Computed values

* C₁₆H₁₅ (P-1, triclinic), at 0.5 GPa: rVV10 theoretical lowest direct band-gap energy E_dir 1.050 eV
* In2BiP (P-4m2): hybrid DFT (HSE06) ΔEf -0.11 eV/atom
* Tl3SbF6 (R3): RS-DDH theoretical band gap Eg 5.28 eV
* MgZnO2 (C2/m), at 4 GPa: PET-MAD-S 1.6+D3(BJ) (machine-learned potential) mean atomic volume 9.2 Å3/atom
* CdAuP (P6₃/mmc, hexagonal), on the lattice of CaAuP: DFT-PBEsol electronic DOS in a window of about ±0.2 eV centered on the Fermi energy 0.344 states/eV per atom
* Ge₃As₂Sb (C2/m, monoclinic), +3% biaxial strain in the (001) plane, other dimensions held: HSE06+D3 mean nearest-neighbour distance 2.492 angstrom, minimum first-shell distance around Ge 2.447 angstrom, longest Ge bond length in the first coordination shell 2.668 angstrom
* Sb₂Te₃ (I4₁md, tetragonal): DFT-PBEsol mean atomic volume 33.6 Å3/atom; vs measured: Sb2Te3 (R-3m): volume = 31.97 Å³/atom (302 K, diffraction)
* C₃H₉ClSi (P2₁/m, monoclinic), at 4 GPa: HSE06+D3 longest H bond length in the first coordination shell 1.087 angstrom, volume change -21.93 %
* Zr₂IrNi₃Si₄ (P-4m2, tetragonal): DFT (r2SCAN) mean atomic volume 14.0 Å3/atom
* Pb₃Zn₂Se₂Te₃ (Imm2, orthorhombic): PET-OMat-S (machine-learned potential) (remark: without LO-TO splitting) highest-frequency Γ mode without LO–TO splitting 178 cm⁻¹
* Y2ZnN (Cmcm), on the lattice of In2ZnN: DFT-PBEsol theoretical band gap Eg 0.00 eV
* Al₂CuInO₅ (P3m1, trigonal): rev-vdW-DF2 optical reflectance for 589 nm light 16.76 %, RI at 589 nm 2.169, extinction coefficient at 589 nm 0.616, RI at 193 nm 2.102, extinction coefficient at 193 nm 0.803
* MnIr₂Ga₄ (R-3m, rhombohedral): MACE-MPA-0 (machine-learned potential) ΔEf -0.41 eV/atom
* Sr₄AgAu₂Bi (R-3m, rhombohedral): DFT (r2SCAN) mean atomic volume 31.2 Å3/atom
* HgRhF₆ (R-3, rhombohedral): DFT-PBEsol theoretical band gap Eg 0.00 eV
* Ag2CdGeSe3Te (Cm): MACE-MPA-0+D3(BJ) (machine-learned potential) ΔEf -0.22 eV/atom
* TeAsBr (P3m1, trigonal), on the lattice of TeAsI: PBEsol+D3(BJ) me* 0.21 m_e
* AlB₂NSb₂ (P3m1, trigonal): rMS-RPBEl electronic DOS in a window of about ±0.2 eV centered on the Fermi energy 0.062 states/eV per atom
* Fe5Al2Si (Fmmm): AM05 electronic DOS in a window of about ±0.4 eV centered on the Fermi energy 0.835 states/eV per atom, largest atomic spin magnetic moment 2.126 Bohr magnetons
* InGaAlAs₃ (P3m1, trigonal): DFT-PBEsol mean atomic volume 24.6 Å3/atom
* Ta₅W₂ (C2/m, monoclinic), -1.5% biaxial strain in the (001) plane: hybrid DFT (HSE06) electronic DOS in a window of about ±0.2 eV centered on the Fermi energy 0.710 states/eV per atom, strain energy 9.859 meV per atom, avg. in-plane stress (+ = tension) -6.161 GPa
* Pd₃FePt₄ (P4/mmm, tetragonal): DFT (r2SCAN) net magnetic moment μ 0.69 Bohr magnetons per atom
* Hf₃TiO₂ (C2/m, monoclinic): SevenNet-0 (machine-learned potential) bulk modulus B 113 GPa
* Pd₅Ag₂Cu₂Sn₃ (Imm2, orthorhombic): hybrid DFT (HSE06) theoretical band gap Eg 0.00 eV
* Cu₃AgTiTe₄ (I222, orthorhombic): DFT (r2SCAN) directionally averaged hole effective mass (harmonic mean) 1.212 m_e
* Sr₃Sb₂O₈ (R-3m, rhombohedral): DFT (r2SCAN) me* 0.40 m_e
* γ-Nb4N3 (I4/mmm), +1.5% uniaxial strain along [110]: optPBE-vdW electronic DOS in a window of about ±0.2 eV centered on the Fermi energy 0.410 states/eV per atom
* CaCu₂SiSe₃Te (Cm, monoclinic), Cm order with 44% unlike pairs: DFT-PBEsol mean atomic volume 23.5 Å3/atom
* Ca3Au2AgTl3 (P-62m), -1.5% biaxial strain in the (0001) plane: DFT (r2SCAN) (remark: doubtful) electronic DOS in a window of about ±0.2 eV centered on the Fermi energy 0.537 states/eV per atom, strain energy 3.498 meV per atom
* PtAl₃ (P6₃/mmc, hexagonal): OFR2 mean atomic volume 15.7 Å3/atom
* Bi₂TeO₆ (Cmce, orthorhombic), -2% biaxial strain in the (100) plane: hybrid DFT (HSE06) theoretical lowest direct band-gap energy E_dir 2.897 eV
* Zr₆SnBi₂ (P-62m, hexagonal): HISS mean atomic volume 23.3 Å3/atom